Computed values

HISS predicts that As₂Sb₂S₃ (R3̄m, #166) has a calculated energy gap of 0.00 eV.
M06-SX predicts that chalcopyrite SnZnN₂ (I4̄2d, #122) (-0.5% biaxial strain in the (001) plane) has a calculated energy gap of 1.60 eV.
GAM predicts that WZr₄ (I4/m, #87) has a calculated energy gap of 0.00 eV.
HSE06 gives Al₅P₂As₂N (R3m, #160) a calculated energy gap of 0.67 eV.
AM05 gives Al₄N₂PAs (I4̄, #82) a calculated energy gap of 1.14 eV.
r²SCAN predicts that Hg₂Cd₄S₄TeSe (P1, #1) (+3% biaxial strain in the (001) plane) has a calculated energy gap of 0.48 eV.
TM gives epsilon-SnAg₃ (Pmmn, #59) a calculated energy gap of 0.00 eV. Measurements on it find a band gap of 0 eV (a metal, no gap).
MS1 gives CoGe (Pnma) a calculated energy gap of 0.00 eV. In the lab, CoGe (P213) shows a band gap of 0 eV (metallic, no gap).
HSE06 gives CaSiAs2 (I-42d) a calculated energy gap of 1.59 eV.
mBEEF predicts that MgBe2ZnS4 (P-42m) has a calculated energy gap of 4.07 eV.
HSE06 predicts that HfTe (P6̄m2, #187) (at 4 GPa) has a calculated energy gap of 0.00 eV.
vdW-DF-C09 predicts that NiIrBa₂O₆ (Fm3̄m, #225) has a calculated energy gap of 0.00 eV.
r²SCAN gives In₂AuAg₃La₂Mg₂ (C2, #5) a calculated energy gap of 0.00 eV.
LDA gives HfMoN (P4/nmm) a calculated energy gap of 0.00 eV.
HISS gives MoV₂ (Fmmm, #69) a calculated energy gap of 0.00 eV.
HSE06 predicts that SrLiN (P4₂/mmc, #131) has a calculated energy gap of 1.17 eV.